With HSE06 fit to orders, we obtain for NiWO4 [P2/c] (transition: Néel) a T_N^MF (HSE06, energy mapping) of 43 K, a Curie-Weiss temperature from HSE06 energy mapping of -18 K, a magnon bandwidth from HSE06 energy mapping of 16 meV and a spin-wave velocity (HSE06, total-energy mapping) of 6.07 km s⁻¹. In experiments on it, the Curie-Weiss temperature is -106 K (along a, by magnetic susceptibility, on a single crystal).